DFT results

| formula | space group | system | observed | method | remark | result |
|---|---|---|---|---|---|---|
| monoclinic Al3GaIn2Sb6 | P2 | Sn_In, 1 out of 4 | - | HSE06 | - | computed widest gap near the Fermi level 0.574 eV; computed gap between filled and empty levels 0.000 eV |
| C40 VSi2 | - | (11-20) surface, film thickness 7.5 Å | bulk VSi2 (P6222): band gap 0 eV (a metal, no gap) | r²SCAN | - | computed band gap 0.00 eV |
| tetragonal Pd2GdO4 | I41/a | neutral B_i, vs. pure elements, 28 atoms/cell | - | BEEF-vdW | doubtful: it includes the strain energy of another functional's geometry | formation energy -1.26 eV |
| orthorhombic Ga2InP2As | Imm2 | - | - | r²SCAN | - | bulk modulus 75 GPa |
| InGaAs2 | P4/mmm | - | Ga0.5In0.5As (alloy, F-43m): band gap 0.72 eV (polycrystal, 300 K, direct, n = 5e16 to 2.5e18 cm-3, photoconductivity) | MS-B86bl | - | computed band gap 0.00 eV |
| Hf2Te3 | R-3 | neutral Hf vacancy (7-fold site), 30-atom cell | - | PBEsol | - | density of states within about 0.4 eV of the Fermi level 0.414 states/eV per atom |
| Cs2HgF4 | I4/mmm | (001) surface, 7.1 Å film | - | HSE06 | - | computed band gap 3.98 eV |
| rhombohedral CoFe6 | R-3m | (0001) surface, film thickness 11.3 Å | - | HISS | doubtful: the cells may be in different spin or electronic states, so their differences needn't come from the stated change | density of states within about 0.2 eV of the Fermi level 0.190 states/eV per atom; spin polarisation near the Fermi level 21.93 %; largest spin moment on one atom 3.265 μB |
| BaGe7P12 | R-3 | - | band gap 1.6 eV (powder, diffuse reflectance) | HISS | - | computed widest gap near the Fermi level 1.944 eV; computed gap between filled and empty levels 1.944 eV; shear modulus (Hill average) 41.41 GPa; Young's modulus (Hill average) 99.26 GPa; elastic constant C11 126.0 GPa; elastic constant C12 25.07 GPa |
| Y2Pt3CuGe4 | C222 | Ni substituting for Pt (4-fold site), 1 in 9 | - | r²SCAN | - | density of states within about 0.4 eV of the Fermi level 0.405 states/eV per atom |
| monoclinic Bi2Y6Sb3Te | C2/m | - | - | r²SCAN | - | density of states within about 0.4 eV of the Fermi level 0.210 states/eV per atom |
| monoclinic Sn6AuNi | C2/m | As_Sn (site 3 of 4), 1 out of 24 | - | MACE-MPA-0 (machine-learned potential) | - | substitution energy -0.12 eV |
| Mg2MnPd3 | P-3m1 | (10-10) surface, 11.4 Å film | - | HSE06 | not the ground state | magnetic moment 0.80 μB per atom |
| hexagonal Pd3Co7 | P-6m2 | - | - | PBEsol+DMFT | - | largest lasting moment of a d shell in the paramagnet 1.605 μB; largest instantaneous moment of a d shell 1.886 μB |
| stannite-type CdCu2SiTe4 | - | Hf_Cd, 1 out of 4 | - | PBEsol | - | substitution energy 1.03 eV |
| tetragonal Al4Ni3Pt | I4/mmm | neutral Al_Pt, periodic cell with 32 atoms | - | r2SCAN+rVV10 | - | density of states within about 0.4 eV of the Fermi level 0.355 states/eV per atom |
| monoclinic GeSi2 | P2/m | neutral V_Si (next to 2 Ge and 2 Si), periodic cell with 48 atoms | - | r²SCAN | doubtful: the moment doesn't fit the electron count, so bands are partly filled on this k-mesh | computed gap between filled and empty levels 0.000 eV |
| LuTeH | P-6m2 | (11-20) surface, 9.6 Å film | - | r2SCAN+D3(BJ)-ATM+SOC | - | electron affinity 3.26 eV |
| orthorhombic GaIn2Fe13 | Amm2 | - | - | BEEF-vdW | doubtful: it includes the strain energy of another functional's geometry | formation energy 0.08 eV per atom |
| rhombohedral Th2S2SeH2 | R-3m | - | - | rVV10 | - | lowest optical phonon at the zone centre (negative if imaginary) 47.00 cm⁻¹ |
| cubic La4Ge3 | I-43d | neutral La_i, periodic cell with 28 atoms | - | HSE06 | doubtful | density of states within about 0.4 eV of the Fermi level 0.451 states/eV per atom |
| tetragonal Zn5Cu4Rh | P4/mmm | (101) surface, film thickness 5.8 Å | - | r2SCAN+SOC | - | work function 4.24 eV |
| B20 AlPd | - | substitutional vanadium on the Pd site, 12.5% V doping | - | r²SCAN | - | lattice constant a 4.890 Å; mean distance from the doped site to its 13 nearest neighbours 2.804 Å; change in volume per atom 1.611 % |
| monoclinic GaIn7Te8 | C2 | neutral Ga_i, vs. pure elements, 32 atoms/cell | - | HSE06 | doubtful: it includes the strain energy of another functional's geometry | formation energy 2.07 eV |
| hexagonal Bi2GaHf6 | P-62m | (10-10) surface, film thickness 19.7 Å | - | PBEsol | - | surface energy 1.50 J/m² |
| monoclinic In2Te5 | C2/m | neutral V_In, periodic cell with 35 atoms | - | r2SCAN+D3(BJ) | - | mean outward shift of the defect site's first shell of neighbours -0.062 Å; largest shift of a host atom 0.273 Å |
| 1T-HfTe2 | P-3m1 | I substituting for Te, 1 in 18 | - | r2SCAN+D3(BJ) | - | density of states within about 0.4 eV of the Fermi level 0.267 states/eV per atom |
| rhombohedral graphite (C) | - | Li_C, 1 out of 64 | - | r2SCAN+rVV10 | doubtful: the cell's symmetry or starting geometry may have kept it from a lower structure | substitution energy 6.66 eV |
| orthorhombic GaScMgS4 | Imma | Te_S (next to 1 Ga, 1 Mg and 2 Sc), 1 out of 16 | - | HSE06 | - | computed widest gap near the Fermi level 0.838 eV; computed gap between filled and empty levels 0.838 eV |
| tetragonal HfGeO4 | P-421m | Ga_Ge, 1 out of 4 | - | r²SCAN | - | computed widest gap near the Fermi level 3.544 eV; computed gap between filled and empty levels 0.000 eV |
| hexagonal Zn2CuPdBa4 | P-6m2 | - | - | PBEsol | - | volume 35.5 Å³ per atom |
| TiSi2-type TiGe2 | - | (001) surface, film thickness 10.9 Å | - | WC | doubtful: it includes the strain energy of another functional's geometry | surface energy 1.72 J/m² |